Calculated properties

* Ti6ZrHfN8 (No. 69): r2SCAN meta-GGA longest distance from Zr to its first shell of neighbours 2.218 Å
* GaCd2LiS4 (No. 82), (001) plane strained biaxially by +1.5%: mBEEF mean electron effective mass 0.26 m_e
* Ni2Pt7Cu5W2 (No. 121): r2SCAN meta-GGA lattice constant a 5.373 Å, lattice constant c 15.17 Å, density 16.44 g/cm³, mean distance to the nearest neighbour 2.637 Å
* MnIr4 (No. 12), at a pressure of 8 GPa: BEEF-vdW net magnetic moment 0.0 μB/atom
* TlNa2PSe4 (No. 121), at the lattice parameters of Na2TlPS4: r2SCAN meta-GGA mean electron effective mass 1.22 m_e
* ZnNiZrSi2 (No. 119): AM05 formation energy -0.6 eV/atom
* FeRe3Hf2 (No. 166): r2SCAN meta-GGA density of states within about 0.2 eV of the Fermi level 0.585 states/eV per atom, spin polarisation near the Fermi level 2.23 %, largest spin moment on one atom 2.665 μB
* Al5InPAs5 (No. 25): SevenNet-l3i5+D3(BJ) (machine-learned potential) elastic Debye temperature 324.2 K
* CaPb2S3 (P-3m1): HSE06 hybrid DFT formation energy -1.1 eV/atom
* L12 Ir3Zr: r2SCAN meta-GGA elastic constant C44 212.8 GPa, Poisson's ratio (Hill average) 0.262, longitudinal speed of sound in a polycrystal 5.344 km/s, transverse speed of sound in a polycrystal 3.034 km/s, elastic Debye temperature 402.6 K
* FeSe (No. 194): r2SCAN meta-GGA (remark: doubtful: it relaxed to a cell whose proportions differ from the given one's by over 8%) net magnetic moment 2.0 μB/atom
* Cr3V5 (No. 123): r2SCAN meta-GGA formation energy 0.0 eV/atom
* NiCoCu6 (No. 187): PBEsol+SOC net magnetic moment 0.2 μB/atom
* AlHg2NaS4 (No. 121): r2SCAN meta-GGA hole mass (harmonic mean over directions) 0.652 m_e
* NiYGe2 (No. 63): PBEsol+DMFT largest lasting moment of a d shell in the paramagnet 0.039 μB, largest instantaneous moment of a d shell 0.974 μB, mass enhancement of the quasiparticles 1.086
* Sn2In3Pd4 (No. 12): r2SCAN meta-GGA (remark: doubtful: it includes the strain energy of another functional's geometry) formation energy -0.4 eV/atom
* Ag2SiTe3 (Imm2), -1.5% uniaxial strain along [100]: PET-MAD-S 1.6 (machine-learned potential) volume 30 Å³/atom
* SnCa6Sr6Si5 (No. 174), (0001) plane strained biaxially by +1.5%: r2SCAN meta-GGA energy relative to the unstrained cell 3.228 meV/atom, mean in-plane stress, positive in tension 1.125 GPa
* Ni2FeS4 (No. 12): DFT (PBEsol) lowest optical phonon at the zone centre (negative if imaginary) 78.65 cm⁻¹
* Ti4C3Sn (No. 166): r2SCAN meta-GGA density 5.709 g/cm³, mean distance to the nearest neighbour 2.222 Å, lattice constant a 3.130 Å, lattice constant c 35.60 Å, mean distance from the Sn site to its 12 nearest neighbours 3.057 Å
* Pd5ScSb (No. 123): PET-MAD-S 1.6 (machine-learned potential) formation energy -0.7 eV/atom
* TaLaO4 (No. 61), (001) plane strained biaxially by +1.2%: r2SCAN meta-GGA hole mass (harmonic mean over directions) 0.919 m_e, energy relative to the unstrained cell 3.757 meV/atom, mean in-plane stress, positive in tension 3.483 GPa
* AlWO4 (No. 12), (001) plane strained biaxially by +2.4%: r2SCAN meta-GGA volume 10 Å³/atom; vs measured: unstrained AlWO4 (C2/m): volume = 9.78 Å³/atom (diffraction)
* PtSnS4 (No. 115), +2% [001] uniaxial strain: HSE06 hybrid DFT volume 22 Å³/atom
* LiTiPO (Pmma): r2SCAN meta-GGA volume 15 Å³/atom
* Cu2C2N2TeSe (No. 156): SCAN0 calculated smallest direct gap 3.036 eV
* SnLi2I4 (No. 2), ordered C2/m structure: HSE12 calculated band gap 2.7 eV
* LuLaGeN2O2 (No. 156): r2SCAN meta-GGA density 6.392 g/cm³, mean distance to the nearest neighbour 2.012 Å, lattice constant a 3.828 Å, lattice constant c 9.143 Å, mean distance from the Lu site to its 7 nearest neighbours 2.391 Å
* Hg3MgS2Se2 (No. 166), at the lattice parameters of MgPb3S2Se2: r2SCAN meta-GGA mean distance to the nearest neighbour 2.930 Å, mean distance from the Hg site to its 6 nearest neighbours 2.995 Å
* Nb2Ni (Fmmm): HSE06 hybrid DFT calculated band gap 0.0 eV
* AlLuO3 (No. 160): rSCAN hole mass (harmonic mean over directions) 0.861 m_e, median energy of the optical transitions 9.625 eV
* C4H2N2O4 (No. 14), at a pressure of 4.5 GPa: HSE06 hybrid DFT calculated smallest direct gap 3.565 eV